According to DFT-LDA, a (001)-oriented RbBS₃ surface [P2₁/c] (11.2 Å thick film) has a calculated band gap of 1.99 eV.
At the HSEsol level, a (101)-oriented Sc₄HfPd₅ surface [P4/mmm] (12.8 Å thick film) shows a calculated band gap of 0.00 eV.
At the GGA-PBEsol level, a (001)-oriented VRh surface [P2/m] (13.0 Å thick film) shows a calculated band gap of 0.00 eV.
According to HSE, a (311)-oriented TaW surface [Fd3̄m] (3.9 Å thick film) has a calculated band gap of 0.00 eV.
According to HSE, a (110)-oriented LiPdH surface [P4/mmm] (21.4 Å thick film) has a calculated band gap of 0.00 eV.
According to GGA-PBEsol, a (100)-oriented VFePtPd surface [I4̄m2] (3.8 Å thick film) (remark: doubtful) has a calculated band gap of 0.00 eV.
According to M06-SX, PbSnSeTe [Pmm2] has a calculated band gap of 0.15 eV.
According to HISS, a (101̄1)-oriented ilmenite-type ZnTiO₃ surface [R3̄] (8.4 Å thick film) has a calculated band gap of 5.33 eV. In experiments on bulk ZnTiO3 (R-3), the band gap is 3.1 eV.
According to GLLB-SC, Sc2S2BrI [Pmm2] has a calculated band gap of 3.31 eV.
At the r2SCAN+D3(BJ)-ATM+SOC level, the (110) surface of Zr4In2N [I41/amd] (7.8 Å film) shows a calculated band gap of 0.00 eV.
According to HSE, the (010) surface of Ga2AlPAs2 [Imm2] (11.9 Å film) has a calculated band gap of 1.62 eV.
At the r²SCAN level, the (100) surface of Cd5Se3Te2 [I-4m2] (4.4 Å film) shows a calculated band gap of 2.10 eV. As measured, CdSe0.6Te0.4 (hexagonal, P63mc) has a band gap of 1.55 eV (film, optical absorption).
According to r2SCAN+rVV10, the (100) surface of La2OSe2 [Cmc21] (4.2 Å film) has a calculated band gap of 3.03 eV.
At the PBEsol+DMFT level, a (100) surface slab of Ta₂WB₂ (slab thickness of about 12 Å, indexed in the ordered cell, Ta atoms nearest the surface replaced with Ti) shows a calculated band gap of 0.00 eV.
According to HSEsol+SOC, a (100)-oriented perovskite NaOsO₃ surface (8.0 Å thick film) has a calculated band gap of 0.00 eV. As measured, bulk NaOsO3 (Pnma) has a band gap of 0.1 eV (extrapolated to 0 K, by optical conductivity).
At the HSE level, MgTl₂SiTeSe₃ [Cm] shows a calculated band gap of 1.43 eV.
At the HSE12s level, a (100)-oriented Sc₅AsSe₅ surface [C2/m] (5.7 Å thick film) shows a calculated band gap of 0.00 eV.
At the LDA (VWN) level, SrCaSCl₂ [P2/m] shows a calculated band gap of 3.36 eV.
At the GGA-PBEsol level, a (001)-oriented Au₅Ag₆Ga surface [Immm] (6.0 Å thick film) shows a calculated band gap of 0.00 eV.
According to r2SCAN+SOC, VMo₂C₂ [R3̄m] has a calculated band gap of 0.00 eV.
According to HSE, BeHg₃S₂Te₂ [Cm] (remark: doubtful: the k-mesh, or the interpolation on it, may be too coarse) has a calculated band gap of 0.19 eV.
According to r2SCAN+D3(BJ), NbTeI₃ [P2/c] has a calculated band gap of 0.67 eV.
At the TM level, a (110)-oriented IrBi₂ surface [C2/m] (7.8 Å thick film) shows a calculated band gap of 0.00 eV. In experiments on bulk IrBi2 (phase not stated), the band gap is 0 eV (a metal, no gap).
According to HISS, a (010)-oriented In₂VO₅ surface [Cmcm] (10.7 Å thick film) (remark: doubtful) has a calculated band gap of 0.39 eV.
At the HSE level, Rb₂VF₂Br₄ [I4/mmm] shows a calculated band gap of 2.57 eV.
At the HSE12s level, the (010) surface of Sc7Co2S2 [Imm2] (6.8 Å film) shows a calculated band gap of 0.00 eV.
At the HSE level, a (101)-oriented MnPd₄Al₅ surface [P4/mmm] (11.8 Å thick film) shows a calculated band gap of 0.00 eV.
According to optPBE-vdW, a (100)-oriented Ba₂Cu₃O₅ surface [Cmmm] (7.9 Å thick film) has a calculated band gap of 0.00 eV.
At the r²SCAN level, a (001)-oriented VFe₂Pd₆ surface [Fmmm] (11.5 Å thick film) (remark: doubtful) shows a calculated band gap of 0.00 eV.
According to HSE, a (100)-oriented ordered Mg₀.₂Cd₀.₂Zn₀.₆Te surface [Imm2] (8.8 Å thick film) has a calculated band gap of 2.57 eV.
At the HSE12s level, the (110) surface of TaNb9 [P4/mmm] (9.2 Å film) shows a calculated band gap of 0.00 eV.
According to HSE12s, a (010)-oriented YWN₃ surface [C2/m] (3.6 Å thick film) has a calculated band gap of 1.84 eV.